At the LAK on r²SCAN geometries level, an O atom (bonded to 4 In and 1 Zn; to 4 In without the defect; 2.81 Å from the defect) at an O vacancy holding one H (charge -1; as H on metal; the missing O was bonded to 1 In and 2 Zn; nearest metals Zn at 1.9 Å, In at 2.4 Å, Zn at 2.8 Å, Ga at 3.2 Å and Ga at 3.4 Å) in low-density a-InGaZnO4 (ρ = 5.24 g/cm³) (remark: such values missed their lab check; a learned potential made the glass; metals trap two of the electrons, and in HSE06 such forms are almost never as stable as charge +1) shows a quadrupole coupling C_Q of ¹⁷O of 1.07 MHz. According to DFT-PBEsol, L12 ScPd3 has a lattice constant a of 3.942 Å. Experiment gives ScPd3 (Pm-3m) a = 3.982 Å (diffraction). According to scalar-relativistic CCSD(T), an isolated Cd⁰–Cs⁰ atom pair (lowest electronic state found, classical scattering, repulsive part of the potential, vs. center-of-mass energy) (remark: not checked against measurements) has a momentum-transfer cross section (at 100 eV) of 5.74 Å², a momentum-transfer cross section (at 300 eV) of 3.67 Å², a momentum-transfer cross section (at 1000 eV) of 2.10 Å² and a momentum-transfer cross section (at 3000 eV) of 1.12 Å². At the RPBE + harmonic transition-state theory on rescaled r²SCAN geometries and vibrations level, diffusion of interstitial I in TiN (Fm-3m) (at rest I takes a site of N and pushes that atom out, under 1 bar each of HI and H2, as if the solution stayed dilute and no compound formed) (remark: not checked against measurements; the small cell strains the interstitial, raising its energy; the small cell strains the saddle, raising its energy; a lower path may have been missed) shows a log10 of the permeability in atoms/(m s) (100 °C) of -223.2, a log10 of the permeability in atoms/(m s) (400 °C) of -116.1 and a log10 of the permeability in atoms/(m s) (800 °C) of -66.4. At the r²SCAN+rVV10 level, a freestanding (111)-oriented HfO2 thin film 3 cation layers thick, cut from the ferroelectric orthorhombic Pca2_1 phase (polar along c, both faces bare) (remark: not checked against measurements; includes the effect of the field from its faces' net charge) shows an excess stress per face along the cell's 7.11 Å edge (positive if tensile) of 3.62 N/m, an excess stress per face perpendicular to the cell's 7.11 Å edge (positive if tensile) of 3.11 N/m and a magnitude of the shear excess stress per face along the cell's 7.11 Å edge of 0.22 N/m. According to HSE06 ΔSCF on r²SCAN+rVV10 geometries, a Ti atom (bonded to 4 I, and to O of the surface) of intact adsorbed TiI4 on (101) face of alpha-cristobalite SiO2 carrying 4.9 hydroxyls per square nanometre as single silanols (surface coverage 0.61 nm⁻²) (remark: its lab check passed, but had no case like this; its calibration, in a metal, may not carry over; less sure for a transition metal in a compound) has a core-level Ti 2p3/2 binding energy (from the vacuum level of the adsorbate-free surface, calibrated to one measured line) of 462.61 eV. According to harmonic transition-state theory on rev-vdW-DF2, the reaction HCOOH* → COOH* + H* on Mo(110) precovered with 8.9 Cl per nm² (1.12 nm² cell) (remark: this method missed its lab check on clean surfaces' barriers; the layer rearranges into a higher form than its reference, and a lower one may exist) has a log10 of the forward rate constant in s⁻¹ (200 °C) of -1.0, a log10 of the forward rate constant in s⁻¹ (300 °C) of 0.9, a log10 of the forward rate constant in s⁻¹ (400 °C) of 2.3, a log10 of the backward rate constant in s⁻¹ (300 °C, per site at unit coverages) of 4.2 and a log10 of the reaction probability per collision from the gas (300 °C, if the layer doesn't block it) of -12.4. At the DFT-PBEsol level, off-center substitutional N at the Pd site in PdAl (P2_13) (remark: not checked against measurements; a host atom left its site as it relaxed) shows a formation energy relative to that of N's most stable site (extreme Pd-rich limit, where a native defect costs no energy) of 1.35 eV, a formation energy relative to that of N's most stable site (extreme Al-rich limit, where a native defect costs no energy) of 0.00 eV and a formation energy relative to that of N's most stable site (chemical potentials midway between their two extremes) of 0.55 eV. At the r²SCAN+rVV10//rev-vdW-DF2 level, H loss from cyclo[CH2CH2CH2CH2CH2CH]* to the surface, giving cyclo[CH2CH2CH2CH2CHCH]* + H*, on Ir(111) (remark: the same calculation in rev-vdW-DF2 missed its lab check) shows an activation barrier from the adsorbed reactant of 0.57 eV. At the scalar-relativistic r²SCAN level, an isolated As⁰–Cs⁰ atom pair (lowest-energy electronic state found) shows a highest occupied orbital energy (0.7 Å apart) of -3.50 eV, a highest occupied orbital energy (0.8 Å apart) of -3.70 eV, a highest occupied orbital energy (0.9 Å apart) of -3.83 eV, a highest occupied orbital energy (1 Å apart) of -3.99 eV, a highest occupied orbital energy (1.1 Å apart) of -4.11 eV and a highest occupied orbital energy (1.2 Å apart) of -4.19 eV. According to r²SCAN+rVV10//rev-vdW-DF2, adsorbed Al(CH3) on the Al/Rh-terminated (110) surface of RhAl (cell cross-section 1.01 nm^2) (remark: not checked against measurements; at best metastable in rev-vdW-DF2; a forced packing, past saturation) has a mean formation energy per adsorbate (10.9 per nm², against Al(s), CH4(g) and H2(g)) of -0.01 eV and a mean formation energy per adsorbate (11.9 per nm², against Al(s), CH4(g) and H2(g)) of 0.33 eV. At the RPBE level, a dangling bond on an N atom bonded to three Ga, near SiO2/polar-GaN interfaces (1.0 Å into the GaN from interface 2, the N face, (000-1), of GaN against SiO2, total charge 0, reaction: N• + H2 → N-H + H) (remark: one path at one site in one model; the products have a lower arrangement; not checked against measurements) shows a reverse barrier of 0.74 eV. At the r²SCAN on HSE06 geometries level, the As–vacancy complex (As_Si–V_C) in 4H-SiC (4H polytype, charge +2, spin 1/2, on the hexagonal site of C and the hexagonal site of Si, about C3v symmetry, nucleus: C with 4 Si at 1.84 to 1.91 Å, 4.74 Å from the atom with the most spin, mean of 3 alike) shows a net spin on the atom (in its Voronoi cell) of 0.031 electrons. At the r²SCAN+rVV10 level, t-Hf0.5Zr0.5O2:La (P42/nmc) with 12.5% La on the cation sublattice and 3.12% charge-compensating V_O on the O sublattice (epitaxially strained to the (111) plane of the polar phase at 0% biaxial strain, in its own lowest-energy orientation, single Hf14Zr14La4O62 SQS) (remark: not checked against measurements; the tetragonal cell is distorted, and is tetragonal only on average) shows a mean optical permittivity of 4.84. At the RPBE on r²SCAN+rVV10 geometries level, a short-circuited Pt(001)/PbTiO3(001)/Pt(001) capacitor with a tetragonal P4mm film (17 cation planes thick, ending in TiO2, fcc Pt strained to fit the film, abrupt single-domain model, with Sn in place of all the outermost cations at its top interface, at the top electrode) (remark: the same calculation in r2SCAN+rVV10 missed its lab check; carriers spilled into the film in r2SCAN+rVV10, so barriers and fields reflect a pinned band edge, not the interface; includes any change in the interface's bonding) shows a change in the electron barrier on polarization switching (pointing away from the electrode minus toward it) of -1.55 eV. According to DFT-HSE06, H in an interstitial position (H_i) in θ-Al2O3 (C2/m) (lowest formation energy configuration for each q) (remark: not checked against measurements) has a transition level above the valence band top at a hydrostatic volume change of -1.5% (+1/-1) of 4.381 eV, a transition level above the valence band top at a hydrostatic volume change of +1.5% (+1/-1) of 4.323 eV, a transition level above the valence band top at -2% biaxial strain in the (001) plane (+1/-1) of 4.344 eV, a transition level above the valence band top at +2% biaxial strain in the (001) plane (+1/-1) of 4.358 eV, a transition level above the valence band top at -1% strain under uniaxial stress along [100] (+1/-1) of 4.360 eV and a transition level above the valence band top at +1% strain under uniaxial stress along [100] (+1/-1) of 4.344 eV. According to r²SCAN+rVV10, triisobutylaluminium adsorbed on bare W(110) slab (simulation cell cross-section 1.48 nm²) has a change in the cell's dipole moment on adsorption (positive if its positive end points outward) of 0.89 e Å, a change in work function on adsorption of -1.07 eV, a zero-point correction to the adsorption energy of -0.11 eV and a harmonic entropy of adsorption (250 °C, 1 bar) of -253 J/(mol K). At the CCSD(T)//ωB97X-D3(BJ) level, the gas-phase dissociative electron attachment e⁻ + Me2NNH2 → CH3NNH2 + CH3⁻ (parent molecule: 1,1-dimethylhydrazine) (remark: not checked against measurements) shows a thermochemical threshold energy at 0 K of 2.66 eV. At the r²SCAN+rVV10 level, Mo(CO)6 adsorbed on bare MgO(100) (coverage 0.71 per nm², intact) (remark: a bond of the surface opens) shows a deformation energy of the surface of 6.71 eV, a deformation energy of the adsorbate of 3.83 eV, an interaction energy of the deformed adsorbate and surface of -11.12 eV and a nonlocal dispersion term of the adsorption energy of -0.52 eV. According to r²SCAN+rVV10 with PBEsol's Born charges and ε∞, the perovskite modification of SrTiO3 ((001) film coherently strained by -0.5% in plane, I4cm, pseudocubic frame with a ≤ b, monodomain at 0 K and fixed strain) (remark: this method missed its lab check; functionals disagree on whether it's polar; seems to include a switch that may be irreversible; the cell is polar, so this may be a frozen ferroelectric's response; omits the quantum motion that keeps real SrTiO3 non-polar) has a permittivity between fields of ±1 MV/cm (normal to the film) of 252, a polarization induced by 1 MV/cm (normal to the film, in the stiffer sense) of 9.35 μC/cm² and an energy density stored at 1 MV/cm (normal to the film, in the stiffer sense) of 3.92 J/cm³. At the DFT-r2SCAN level, an O atom (neighbours Zn at 1.87 Å (which has 4 O), Zn at 1.96 Å (4 O), In at 2.10 Å (5 O); H at 2.27 Å; 2.27 Å from the defect) at interstitial H (charge 0; as H on metal; nearest metals Zn at 1.8 Å, Zn at 1.8 Å, In at 2.1 Å, Zn at 2.9 Å and In at 3.5 Å) in amorphous In-Ga-Zn oxide (In:Ga:Zn = 5:1:6) (remark: a learned potential made the glass; the structure isn't a minimum in HSE06; this form is never the stable one in HSE06) shows a net s spin on the atom (in its PAW sphere) of 0.003 electrons and a net p spin on the atom (in its PAW sphere) of 0.119 electrons. At the ωB97M(2)//PBE0-D3(BJ) level, the gas-phase reaction AlMeCl2(CO) → AlMeCl2 + CO (remark: this method missed its lab check) shows a bond dissociation enthalpy at 298 K of 36.5 kJ/mol. According to ωB97M-V//ωB97X-D3(BJ), the gas-phase dissociation Si(O)Me2⁻ → Si(O)Me⁻ + CH3 (remark: not checked against measurements) has a dissociation energy at 0 K of 2.00 eV. According to optB88-vdW//r²SCAN+rVV10, the reaction SnCl4 → SnCl3* + Cl* (opening one of the surface's Si-Si bonds) on Si(100)-(2×1), with one Cl on each dimer atom (1.18 nm² cell) (remark: r2SCAN+rVV10 missed its lab check on barriers; a lower path may exist; its electronic state is in doubt) has an activation barrier (from the adsorbed state) of 2.02 eV and a transition-state energy (relative to the separated reactants) of 1.58 eV. At the DFT-PBEsol level, polar orthorhombic (Pca21) ZrO2 ((001) film at +2% biaxial strain) (remark: not checked against measurements) shows a mean static permittivity (at fixed strain) of 29.0, a static permittivity normal to the film (at fixed strain) of 29.5, a mean optical permittivity of 5.52, a static permittivity along the long axis a (at fixed strain) of 23.9, a static permittivity along b (at fixed strain) of 33.7 and a static permittivity along the polar axis c (at fixed strain) of 29.5. According to a collision-limit estimate on ωB97M-V//PBE0-D3(BJ), the gas-phase reaction Ru(tBu-amd)2(CO)2 → Ru(tBu-amd)(CO)2 + tBu-amd (tBu-amd: N,N'-di-tert-butylacetamidinato) (remark: not checked against measurements) has a log10 of an upper bound on the high-pressure rate constant in s⁻¹ (200 °C) of -11.8, a log10 of an upper bound on the high-pressure rate constant in s⁻¹ (300 °C) of -5.6 and a log10 of an upper bound on the high-pressure rate constant in s⁻¹ (400 °C) of -1.3. According to transition-state theory on optB88-vdW//r²SCAN+rVV10, the reaction MoO2Cl2 → MoOCl2* + O* at a full inhibitor layer of butanethiol (bound by BuSH → C4H9S* + ½ H2; 5.7 per nm²) on bare Ru(0001) slab (surface cell area 1.57 nm², p = 10 Pa) (remark: not checked against measurements; from a constrained structure, not a true saddle; the inhibitors move aside, over an unknown barrier; the product can fall back, so it assumes a further step that takes 1 s; the top may be a constrained point on the way into the layer; with estimated vibrations) has a log10 of the net rate per site in s⁻¹, ignoring competing reactions (250 °C) of -13.7, a log10 of the net rate per site in s⁻¹, ignoring competing reactions (400 °C) of -10.7 and a log10 of the net rate per site in s⁻¹, ignoring competing reactions (550 °C) of -10.2. According to HSE06 on r²SCAN+rVV10 geometries, a free-standing (101) film of 8 cation layers cut from polar orthorhombic (Pca21) Hf0.5Zr0.5O2 (polar axis c, Hf and Zr in alternate planes, with 1 × (O replaced by N on the positive face and H⁺ added on the negative face) per 37 Å² cell) (remark: not checked against measurements; sensitive to the arrangement of H; the k-mesh can miss a band edge) has an electron affinity (from the bulk band edge, polarization's positive face) of 1.51 eV and an electron affinity (from the bulk band edge, polarization's negative face) of 1.05 eV. According to r²SCAN + defect scattering theory, an Os vacancy (V_Os) in Os2Al3 (I4/mmm) (remark: not checked against measurements; spin-orbit coupling would change it) has a residual resistivity in the dilute limit (averaged over directions) of 31.5 μΩ cm per at.%, a residual resistivity in the dilute limit (along a) of 20.3 μΩ cm per at.% and a residual resistivity in the dilute limit (along c) of 53.8 μΩ cm per at.%. According to DFT-r2SCAN, a substitutional Cu dopant (Cu_Ge) in diamond-cubic Ge (lowest formation energy configuration for each q) (remark: the spin is unsure) has a relaxation volume (charge 0) of -3.9 Å³, a slope of the formation energy with tensile biaxial strain in the (001) plane (charge 0) of 23 meV/% and a slope of the formation energy with tensile strain under uniaxial stress along [110] (charge 0) of 11 meV/%. According to r²SCAN+rVV10//rev-vdW-DF2, SiBrCl2 adsorbed on the Si-terminated NbSi2(10-12) surface (remark: the same calculation in rev-vdW-DF2 missed its lab check) has a formation energy (against HCl(g), SiH4(g), HBr(g) and H2(g)) of -3.41 eV. At the a collision-limit estimate on ωB97M(2)//PBE0-D3(BJ) level, the gas-phase reaction BiMe2(NHtBu) → BiMe2 + NHtBu (remark: not checked against measurements) shows a log10 of an upper bound on the high-pressure rate constant in s⁻¹ (200 °C) of -4.6, a log10 of an upper bound on the high-pressure rate constant in s⁻¹ (300 °C) of -0.4 and a log10 of an upper bound on the high-pressure rate constant in s⁻¹ (400 °C) of 2.6.